DFT results

## Y₃TaO₇ (Cmcm)
PBE results
volume per atom: 13 Å^3/atom
observed: Y3TaO7 (C2221): volume 13.17 Å³/atom (diffraction)

## ZrHf2TiO8 (C222)
MACE-MPA-0 (machine-learned potential) results
volume per atom: 14 Å^3/atom

## CaSnO₂ (P4mm)
PBEsol results
volume per atom: 17 Å^3/atom

## PbSe (lead monoselenide) (Cmcm)
rev-vdW-DF2 results
volume per atom: 29 Å^3/atom
observed: PbSe (Fm-3m): volume 28.45 Å³/atom (120 K, diffraction)

## AlBN2 (P3m1)
SevenNet-0 (machine-learned potential) results
volume per atom: 8 Å^3/atom

## PbSO₃ (lead sulphite) (P2₁/m)
PBE results
volume per atom: 15 Å^3/atom
observed: volume 14.77 Å³/atom (diffraction)

## ordered Ga₀.₅Al₁.₅O₃ (R3)
MACE-MPA-0 (machine-learned potential) results
volume per atom: 9 Å^3/atom

## ordered ZnS₀.₅Se₀.₅ (Pmc2₁)
LDA results
volume per atom: 21 Å^3/atom

## ordered W₀.₇₅Mo₀.₂₅Si₂ (Immm)
PBEsol results
volume per atom: 13 Å^3/atom

## Co₄HfZrSi₂Ge₂ (Amm2)
MACE-MPA-0 (machine-learned potential) results
volume per atom: 14 Å^3/atom

## In₂AlGa₃N₆ (Cm)
PBE results
volume per atom: 13 Å^3/atom

## LaYAl₂O₆ (P4/mmm)
SevenNet-0 (machine-learned potential) results
volume per atom: 11 Å^3/atom

## Hf₂TiVO₈ (C222)
PBEsol results
volume per atom: 12 Å^3/atom

## HfGeO₄ (hafnium germanate) (Cmmm)
PBEsol results
volume per atom: 11 Å^3/atom
observed: HfGeO4 (I41/a): volume 10.34 Å³/atom (diffraction)

## Hf5N5S2 (C2/m)
r²SCAN results
volume per atom: 14 Å^3/atom

## CdMg₂ZnSe₂Te₂ (Cmm2)
PET-OMAD-S+D3(BJ) (machine-learned potential) results
volume per atom: 28 Å^3/atom